First-principles data

ordered Mg0.4Hg0.4Zn0.2S (#160), under biaxial strain of -0.75% in the (11-20) plane; DFT-HSE06; c lattice constant 49.21 Å; mass per unit volume 4.826 g/cm^3; nearest-neighbor distance averaged over all atoms 2.445 Å; shortest center-to-vertex distance in the Mg coordination polyhedron 2.439 Å; longest Mg–neighbour distance in the first coordination sphere 2.454 Å; out-of-plane strain ε⊥ for the (11-20) orientation 0.723 %
FeC2N2S2 (#12), +1.5% uniaxial deformation along [100]; r2SCAN+rVV10 (remark: not the ground state; doubtful: two programs disagree under rVV10); c lattice constant 6.076 Å [measured: FeC2N2S2 (C2/m): a = 10.63, b = 3.742, c = 6.168 Å (10 K, neutron powder diffraction, on the paper's own axes)]
2H-molybdenum ditelluride (#194), under biaxial strain of +1% in the (0001) plane; r2SCAN+rVV10 (remark: doubtful: two programs disagree under rev-vdW-DF2); c lattice constant 14.13 Å; out-of-plane strain ε⊥ for the (0001) orientation -0.539 % [measured: unstrained MoTe2 (2H, P63/mmc): a = 3.53, c = 13.96 Å]
GaBNP (#156), under biaxial strain of -3% in the (10-10) plane; DFT-r2SCAN; c lattice constant 5.199 Å; mass per unit volume 4.637 g/cm^3; nearest-neighbor distance averaged over all atoms 1.750 Å; shortest center-to-vertex distance in the P coordination polyhedron 1.946 Å; longest P–neighbour distance in the first coordination sphere 1.978 Å; out-of-plane strain ε⊥ for the (10-10) orientation 1.191 %